Calculated properties

Crystal; Symmetry; System; Functional; Remark; Result; experimental value
monoclinic ScIn3Cu4O8; P2/m, No. 10; using the Cu4In3GaO8 cell parameters; LDA; -; me* 0.48 m_0; -
body-centered cubic silver; -; -; PBE; doubtful: it includes the strain energy of another functional's geometry; energy relative to fcc 25.36 meV per atom; -
tetragonal Nb3GeO8; P4/mmm, No. 123; -; PBE+U; -; frequency of the lowest Γ-point optical mode (negative values denote imaginary frequencies) -172.1 1/cm; -
α-Si3N4; P31c; -; PBE+D4; -; calculated smallest valence-to-conduction band gap at the same k-point 4.717 eV; optical gap 5.6 eV (powder, diffuse reflectance edge)
monoclinic SnBi2Au3; C2/m, No. 12; -; PBE+D3; doubtful; mean density of states in a window of roughly ±0.2 eV centred on EF 0.389 states/eV per atom; -
trigonal AlGaIn2N4; P3m1, No. 156; at 3 gigapascals; GFN1-xTB (tight binding); -; atomic volume 14 Å^3/atom; -
tetragonal Hg2STe; P-4m2, No. 115; +1% (001) biaxial strain; PBEsol; -; "energy difference ΔE with respect to the unstrained lattice 0.768 meV per atom; mean biaxial stress (tension positive) 0.411 GPa"; -
rhombohedral TaHfO4; R-3m, No. 166; -; LDA (VWN); -; mean density of states in a window of roughly ±0.2 eV centred on EF 0.861 states/eV per atom; -